{"formula": "orthorhombic Ti3Zn2Ga(1 0 0)", "sg": "Cmmm", "case": "5.9 Å thick layer", "xc": "HSE12s+SOC", "workfunction [eV]": 3.94}
{"formula": "hexagonal Cd2HgS3", "sg": "P63mc", "case": "neutral S_Hg, 36-atom cell, μ_i = μ_i(pure element)", "xc": "mBEEF", "remark": "doubtful: it includes the strain energy of another functional's geometry", "formation enthalpy [eV]": 2.10}
{"formula": "orthorhombic BaSrRu2O6", "sg": "Imm2", "xc": "r²SCAN", "589 nm refractive index": 2.002, "193 nm refractive index": 1.612}
{"formula": "trigonal Y6RhTe2", "sg": "P31m", "case": "neutral Y_Te, 27-atom simulation cell", "xc": "r²SCAN", "DOS within ~0.4 eV of E_F [states/eV per atom]": 0.904}
{"formula": "YZnPS", "case": "As substituting for S in a sheet, 1 in 8", "xc": "HISS", "remark": "doubtful", "IP [eV]": 6.68}
{"formula": "TaNbWMo3", "sg": "P21/m", "xc": "r2SCAN+SOC", "remark": "doubtful: it includes the strain energy of another functional's geometry", "formation energy per atom [eV/atom]": -0.10}
{"formula": "orthorhombic Ba2Tb2Co4O11", "sg": "Pmmm", "xc": "GGA-PBEsol", "a-axis length [Å]": 3.731, "b-axis lattice constant [Å]": 7.392, "c-axis length [Å]": 7.750, "observed": "a = 3.868, b = 7.513, c = 7.814 Å (diffraction, on the paper's own axes)"}
{"formula": "monoclinic Hf2VSnSe8", "sg": "P2/m", "case": "isolated sheet, 1-layer-thick film", "xc": "GAM", "remark": "not the ground state", "DOS within ~0.2 eV of E_F [states/eV per atom]": 0.435, "DOS spin polarization near E_F [%]": 72.86, "maximum atom-resolved spin moment [μB]": 1.561}